Benchmark for C2H7N7O3 (Fdd2)

Volume. Calculations give 9.78 Å³/atom with r2SCAN+rVV10. In the lab it is 10.28 Å³/atom (293 K, diffraction).